Computed values

When hexagonal Pd$_{2}$TeI$_{2}$ in P$\bar{6}$m2 is calculated with DFT-PBE, the volume is 31.4 Å³ per atom.
We ran DFT-r2SCAN on monoclinic KNO$_{3}$ (potassium nitrate) in C2/m and found that its volume is 15.6 Å³ per atom. When KNO3 (R3m) is measured, the volume is 15.53 Å³/atom (298 K, diffraction).